First-principles data

ordered ZnS0.8Se0.2 [R3m, rhombohedral] by MACE-MPA-0 (machine-learned potential) -> single-crystal elastic constant C44 25.99 GPa, Hill-averaged Poisson ratio 0.305, longitudinal acoustic velocity (polycrystalline average) 5.028 km/s, transverse acoustic velocity vT in polycrystalline form 2.662 km/s, Debye temperature ΘD from the average sound velocity 321.7 K
Ti2CN [P4/mmm], at 8 GPa by LAK -> average volume per atom 10 Å³ per atom
Ag1 Al1 O1 Se1 [R3m, rhombohedral] by PBE -> average volume per atom 19 Å³ per atom
As1 Cu3 S1 Se3 [R3m, rhombohedral], lattice fixed to that of Cu3TaSe3S by PBEsol -> electronic density of states near the Fermi level (within about 0.2 eV) 0.553 states/eV per atom
S3 W1 [Pm-3m, cubic] by PBE -> bulk elastic modulus 96 GPa
Hf3 N8 Si3 [P31c, trigonal], lattice fixed to that of Ge3Si3N8 by MS2 -> hole effective mass (harmonic mean over directions) 1.875 m_e
Al2 As4 In3 Sb1 [R3m, rhombohedral] by PBE -> average volume per atom 28 Å³ per atom
Bi1 Br4 Li1, atomically thin sheet, +0.5% in-plane biaxial strain by PBE -> theoretical E_gap 2.5 eV
alpha-B [R-3m, rhombohedral], under uniaxial strain of +1.5% in the [1-100] direction by LDA -> lowest q = 0 optical phonon frequency ν_opt (minus sign if imaginary) 497.2 cm^-1
B1 Bi1 Sc3 [Pm-3m, cubic] by PBEsol (remark: without LO-TO splitting) -> highest-frequency Γ mode without LO–TO splitting 517 cm^-1
C1 Hf1 N1 Ti1 [P4/mmm, tetragonal], +1.5% equibiaxial strain in (001) by MACE-MPA-0 (machine-learned potential) -> average volume per atom 11 Å³ per atom
WNi2Al [Fm-3m] by PBEsol -> average volume per atom 13 Å³ per atom
Hf1 Mo1 O5 [Pmn21, orthorhombic], pressurized to 2 GPa by PBEsol -> theoretical E_gap 0.7 eV
Co1 Pd6 Si1 [P4/mmm, tetragonal] by r²SCAN -> theoretical E_gap 0.0 eV
TiOTe [P3m1] by MACE-MPA-0 (machine-learned potential) -> formation enthalpy -1.8 eV per atom
C1 Hf2 N2 Ti1 [Imm2, orthorhombic], +2.25% (001) biaxial strain, out-of-plane dimension fixed by LAK -> electronic density of states near the Fermi level (within about 0.2 eV) 0.322 states/eV per atom
β-Si3N4 [P63/m] by PBEsol -> formation enthalpy -1.2 eV per atom [experimental value: formation enthalpy -828 kJ/mol (powder, 298.15 K, fluorine combustion calorimetry)]
matlockite (PbFCl) [P4/nmm], -4.5% uniaxial strain along [001] by GW (G0W0 from PBE) -> theoretical smallest direct gap 4.846 eV [experimental value: unstrained PbFCl (P4/nmm): band gap 5.2 eV (single crystal, reflection spectroscopy)]
ordered In1.5Ga0.5O3 [R3, rhombohedral] by HSE06@PBE -> theoretical smallest direct gap 2.680 eV
ordered W0.25Mo0.75Te2 [Imm2, orthorhombic], under uniaxial strain of -1% in the [100] direction by rev-vdW-DF2 -> elastic strain energy 1.013 meV atom⁻¹, σ (uniaxial, tension positive) -1.248 GPa
Pb1 Pt6 Sb1 [P4/mmm, tetragonal] by MACE-MPA-0 (machine-learned potential) -> Voigt–Reuss–Hill shear modulus 24.68 GPa, E_Hill 70.90 GPa, single-crystal elastic constant C11 212.8 GPa, single-crystal elastic constant C12 174.9 GPa, single-crystal elastic constant C13 169.5 GPa, single-crystal elastic constant C33 224.1 GPa
cubic perovskite SrSnO3, uniaxially strained by +2% along [111], zero transverse strain by GW (G0W0 from PBE) -> theoretical E_gap 2.0 eV [experimental value: unstrained SrSnO3 (perovskite, Pnma): optical gap 4.06 eV]
face-centered cubic Cu by WC -> total DOS at the Fermi energy 0.312 states/eV per atom, ⟨vF⟩ 10.75 10⁵ m/s
TiO2-II [Pbcn, orthorhombic], -1% equibiaxial strain in (100) by GFN1-xTB (tight binding) -> theoretical smallest direct gap 2.017 eV [experimental value: unstrained TiO2 (anatase, I41/amd): smallest direct gap 3.98 eV (experiment quoted from earlier work)]